DFT results

cubic Zn3Ni2Si [Fd-3m, #227]; Meep, on r2SCAN; extinction ratio of the wire grid at 248 nm 26.9 dB; transmission of the wire grid at 248 nm 49 %
cubic RhFe7 [Im-3m, #229]; r2SCAN+DMFT at 600 K with a fixed double counting; DMFT-calculated visible light transmission (VLT) through a 10 nm metal layer 18 %; paramagnetic gap from the DMFT optics calculation 0.0 eV; DMFT optical conductivity integrated up to 0.5 eV, normalized to the band-structure value 59 %; α(5000 nm) from DMFT 38.0 per μm; reflectivity at 5000 nm (DMFT) 88 %; solar-weighted absorptance of a smooth, flat surface from dynamical mean-field theory 28.1 %
rhombohedral Bi4Te5S [R-3m, #166]; r2SCAN+rVV10; B_0 30 GPa
monoclinic Na3GeTaSi3O12 [Cc, #9]; r²SCAN; κ_L along the highest-κ direction at 300 K (r2SCAN, BTE) 1.42 W m-1 K-1
NiTeO3 [Pnma]; r2SCAN+U; largest site-resolved magnetic moment 1.70 μB; magnetization 0.00 T; energy of the lowest non-ferromagnetic order relative to the ferromagnetic state -24 meV per magnetic atom; vs measured: ordered moment = 1.88 μB (for Ni, along b, 2.5 K, neutron powder diffraction)
tetragonal GaWTi2 [P4/mmm, #123]; Eliashberg theory (on r2SCAN's linear response, with PBEsol's spin-orbit correction); electronic heat capacity coefficient calculated with r2SCAN, after any correction for spin-orbit interaction 7.44 mJ/(mol K²); anisotropic Eliashberg T_c (r2SCAN, with any spin-orbit correction) 0.4 K; dimensionless e-ph coupling constant 0.39; isotropic Migdal–Eliashberg critical temperature 0.3 K; clean-limit London penetration depth (r2SCAN, with any spin-orbit correction) 56 nm; coherence length ξ of the defect-free superconductor 1598 nm
orthorhombic Al8Ag3Y3 [Immm, #71]; r²SCAN; B_0 89 GPa
tetragonal hafnium orthosilicate (HfSiO4) [I4_1/amd, #141]; PBE0; net magnetic moment μ 0.00 μB per atom
SrHfP2 [R-3m]; r²SCAN; net magnetic moment μ 0.00 μB per atom
monoclinic AlCdCuTe3 [Cm, #8]; Boltzmann equation in r2SCAN; relative coherence contribution to the lattice thermal conductivity at 300 K (BTE, r2SCAN) 1.00 %; ratio of largest to smallest principal lattice thermal conductivity at 300 K from the phonon Boltzmann equation at the r²SCAN level 1.28; r2SCAN BTE phonon thermal conductivity κ_ph in the direction of poorest heat conduction at 300 K 4.89 W m-1 K-1; r2SCAN BTE mode-averaged phonon linewidth normalized by frequency at 300 K 1.50 %; mean κ_lat at T = 300 K obtained by solving the phonon Boltzmann equation with r2SCAN force constants 5.42 W m-1 K-1
Ba3MoN3 [P63/m], (10-11) surface; r²SCAN; work function Φ 2.11 eV
orthorhombic ThLa2Se5 [Pnma, #62]; r²SCAN; lattice thermal conductivity κ_a at 300 K from r2SCAN BTE calculations 1.40 W m-1 K-1; phonon thermal conductivity along b at 300 K from r²SCAN Boltzmann transport calculations 1.74 W m-1 K-1; lattice thermal conductivity along the c axis at 300 K (BTE, r2SCAN) 1.61 W m-1 K-1; phonon MFP at 50% of cumulative κ_L at 300 K from the Boltzmann transport equation with r2SCAN 23.3 nm; isotope-pure κ_ph at T = 300 K, averaged over directions (BTE, r2SCAN) 1.60 W m-1 K-1; four-phonon scattering rate of heat-carrying phonons normalized to their total rate at 300 K (Boltzmann equation, r2SCAN functional) 4.9 %